First-principles data

* tetragonal Zn4GeSiO8 (space group I-4), uniaxial strain ∥ [100]: +4.5%: MACE-MPA-0+D3(BJ) (machine-learned potential) strain-induced change in total energy 4.879 meV per atom, stress along the uniaxial loading direction (positive for tension) 3.089 GPa
* Pb2BiTaO6 (space group P4/mmm): revTPSS mean density of states in a window of roughly ±0.2 eV centred on EF 0.190 states/eV per atom
* wurtzite GaSb (space group P63mc), -1% uniaxial strain along [0001]: MACE-MPA-0+D3(BJ) (machine-learned potential) (remark: without LO-TO splitting) highest phonon wavenumber at q = 0 (without LO–TO splitting) 217 cm^-1 [experiment: GaSb (F-43m): highest zone-centre phonon 226 cm⁻¹ (by Raman scattering, on a bulk sample)]
* NaCu3Ru2S6 (space group C2/m): GGA-PBE mean density of states in a window of roughly ±0.4 eV centred on EF 0.530 states/eV per atom
* TaWAs2 (space group Pmm2), -0.5% uniaxial strain along [001]: GGA-PBEsol theoretical band gap 0.00 eV
* tetragonal TiHf2C2N (space group I4mm): LAK mean density of states in a window of roughly ±0.2 eV centred on EF 0.199 states/eV per atom
* orthorhombic HfTaN (space group Pmn21), Pmn21 site ordering, fraction of unlike pairs = 50%: r²SCAN mass per unit volume 14.63 g/cm^3, ⟨dNN⟩ 2.181 Å
* trigonal NaAgCl2 (space group P3m1): GGA-PBE theoretical minimum direct energy gap 1.977 eV